| crystal | space group | measured | functional | remark | computed band-gap energy [eV] |
|---|---|---|---|---|---|
| monoclinic Cd₂Ge₂As₃P | No. 5 | - | HSE06 | - | 0.82 |
| C14H12N2O6 | P21/c | - | HSE06 | - | 3.50 |
| Ba3Nb4O12 | Im-3m | - | HSE06 | - | 0.00 |
| rhombohedral PdPt₃Se₈ | No. 166 | - | HSE06 | - | 0.13 |
| monoclinic CaY₃As₄ | No. 13 | - | r²SCAN+rVV10 | - | 0.00 |
| monoclinic Na₂MnZr₂S₆ | No. 12 | - | HSE06 | - | 2.01 |
| monoclinic Rb₂Pm₂PaSe₆ | No. 12 | - | HSE06 | 4f levels left out | 2.05 |
| orthorhombic Ba₇TiN₆ | No. 60 | - | HSE06 | - | 2.07 |
| monoclinic Na₅BiO₅ | No. 12 | - | HSE06 | - | 2.46 |
| rhombohedral Ag₂InGa | No. 160 | - | r2SCAN | - | 0.00 |
| MoFePt4 | C2/m | - | r2SCAN | - | 0.00 |
| orthorhombic PtTe₅ | No. 65 | - | r²SCAN+rVV10 | - | 0.00 |
| Sr2HgOsO6 | R3 | - | HSE06 | - | 1.39 |
| tialite (Al₂TiO₅) | - | - | HSE06 | - | 4.75 |
| tetragonal CeRu₂Si₂ | No. 139 | band gap = 0 eV (a metal, no gap) | HSE06 | - | 0.00 |
| AcMn2O6 | P-31m | - | r²SCAN+U | - | 0.00 |
| orthorhombic RbMoO₃(IO₃) | No. 33 | band gap = 3.1 eV (approximate) | HSE06 | - | 3.76 |
| hexagonal Nb₂Fe₃Pt | No. 194 | - | r2SCAN | - | 0.00 |
| monoclinic NaYVO₄F | No. 12 | - | HSE06 | - | 5.17 |
| cubic Tl₅GaCl₈ | No. 216 | - | r²SCAN+rVV10 | - | 3.68 |
| trigonal NaGaSiF₆ | No. 149 | - | HSE06 | - | 6.16 |
| Mg2FeRh4Sn | P4/mmm | - | r2SCAN | - | 0.00 |
| tetragonal Na₆SnO₅ | No. 107 | - | HSE06 | - | 3.44 |
| orthorhombic BaSrNi₂As₄ | No. 38 | - | HSE06 | - | 0.00 |
| SrCa5Se6 | C2/m | - | HSE06 | - | 2.98 |
| monoclinic TiF₄ | No. 14 | - | HSE06 | - | 6.85 |
| LiAgPb2F6 | R-3 | - | HSE06 | - | 5.01 |
| tetragonal Gd₂Cu₂O₂TeSe | No. 99 | - | HSE06 | - | 1.99 |
| Hf3GeN2 | P63/mmc | - | HSE06 | - | 0.00 |
| Cs2RbVF6 | R-3m | - | HSE06 | - | 3.69 |
| rhombohedral BiGaF₆ | No. 148 | - | HSE06 | - | 6.44 |
| monoclinic SrLaCoMnO₆ | No. 8 | - | HSE06 | - | 2.33 |